DFT results

| Formula | Space group | Case | Functional | Remark | Result | measured |
|---|---|---|---|---|---|---|
| HfWSi | P4/nmm | - | rev-vdW-DF2 | - | density of states N(E) averaged over approximately EF ± 0.4 eV 0.540 states/eV per atom | - |
| Ga2AlPSb2 | P3m1 | - | HSE06 | - | enthalpy of formation -0.27 eV atom⁻¹ | - |
| ordered Al0.25Sc0.25In0.5N | C2/m, #12 | - | r2SCAN | - | average distance from the Al site to its 6 nearest neighbors 2.138 Å | - |
| Au4S4I3Br | P1 | - | PET-MAD-S 1.6+D3(BJ) (machine-learned potential) | - | volume 27.9 Å3/atom | - |
| ordered PbGe0.75Sn0.25 | Cm, #8 | - | revTPSS | - | density of states N(E) averaged over approximately EF ± 0.2 eV 0.498 states/eV per atom | - |
| BaSr2Mn2O8 | R3m, #160 | - | r2SCAN+rVV10 | - | average electron effective mass 1.94 m0 | - |
| YTiPO | P4/nmm, #129 | - | SevenNet-l3i5 (machine-learned potential) | - | B0 91 GPa | - |
| ordered AuInSe0.5S1.5 | Cm, #8 | - | PBEsol | - | volume 25.9 Å3/atom | - |
| Sr2CuSn3 | Cm, #8 | - | MACE-MPA-0 (machine-learned potential) | - | minimum optical phonon frequency ω_min at the Γ point (imaginary modes negative) 55.01 cm-1 | - |
| InGa3Al2N6 | P-4m2 | - | r2SCAN | doubtful | harmonic average of the effective mass of holes over crystal directions 0.577 m0 | - |
| Nb3TiCN2 | Immm, #71 | - | HSE03 | - | calculated energy band gap 0.00 eV | - |
| TiMo2RuN2 | Imm2 | - | LDA | doubtful: it includes the strain energy of another functional's geometry | enthalpy of formation -0.73 eV atom⁻¹ | - |
| Co3NiGa4Ge4 | I-42m, #121 | - | r2SCAN | not the ground state | enthalpy of formation -0.16 eV atom⁻¹ | - |
| TlNaCu2Se2 | P-3m1, #164 | - | B3PW91 | - | calculated lowest direct band-gap energy E_dir 1.434 eV | - |
| niobium digermanide (NbGe2) | I4/mmm, #139 | - | PBEsol | - | B0 156 GPa | - |
| ordered In0.25Ga0.5Al0.25Sb | P3m1, #156 | - | HSE06 | without LO-TO splitting | highest optical phonon frequency at Γ 324 cm-1 | - |
| Cs2BaCd2Se4 | C2/m, #12 | +3.6% uniaxial strain along [100] | r2SCAN | - | E(ε) − E(0) 5.402 meV per atom; applied uniaxial stress (σ > 0 for tension) 1.296 GPa | - |
| MgCd4ZnTe6 | P3m1, #156 | - | PBEsol | - | volume 33.0 Å3/atom | - |
| Na2TlPBr6 | R-3 | - | r2SCAN | - | harmonic average of the effective mass of holes over crystal directions 0.423 m0 | - |
| rhombohedral nickel carbide | - | +2.4% biaxial strain in the (0001) plane | MACE-MPA-0 (machine-learned potential) | - | minimum optical phonon frequency ω_min at the Γ point (imaginary modes negative) 106.1 cm-1 | - |
| Sc2PbHfO6 | R3, #146 | - | SevenNet-0 (machine-learned potential) | without LO-TO splitting | highest optical phonon frequency at Γ 620 cm-1 | - |
| Li2CaMgCl6 | R3 | - | r2SCAN | - | enthalpy of formation -2.28 eV atom⁻¹ | - |
| K | Im-3m | -2% biaxial strain in the (001) plane | AM05 | - | volume 73.3 Å3/atom | unstrained K (Im-3m): volume 72.23 Å³/atom (78 K, diffraction) |
| LaCu4Ga | Cmmm, #65 | - | PBEsol | - | aggregate compressional wave velocity VP 4.546 km/s; shear sound speed (polycrystalline) 2.305 km/s; Debye temperature from elastic constants 307.1 K | - |
| Hf3Sc2Zn | P4/mmm, #123 | - | r2SCAN+SOC | - | enthalpy of formation -0.01 eV atom⁻¹ | - |
| marcasite-type ruthenium dinitride | - | +4.5% uniaxial strain along [001] | PBEsol | - | volume 9.0 Å3/atom | - |
| Ba2Pb2SbSe2Br | I4/mmm, #139 | - | HSE06 | doubtful: the cell and its end members may not have kept one structure | mixing energy relative to Ba4SbSe2Br and Pb4SbSe2Br in the I4/mmm structure 11.55 meV per atom | - |
| In4P3Sb | P3m1 | - | MACE-MPA-0 (machine-learned potential) | without LO-TO splitting | highest optical phonon frequency at Γ 322 cm-1 | - |
| AgAlC4P2N2 | Cmm2 | - | r2SCAN | - | harmonic average of the effective mass of holes over crystal directions 2.213 m0 | - |
| PbHg4Se4Te | I-4m2, #119 | - | r2SCAN | doubtful: the gap is so narrow that the bands may be inverted | average electron effective mass 0.08 m0 | - |
| HfNbNi | Ima2 | on the lattice of TaNbNi | PBEsol | - | ρ(300 K) 48.3 micro-ohm cm | - |
| ordered CuBS1.5Se0.5 | C2, #5 | +2% biaxial strain in the (001) plane | HSE06 | - | calculated lowest direct band-gap energy E_dir 2.658 eV | - |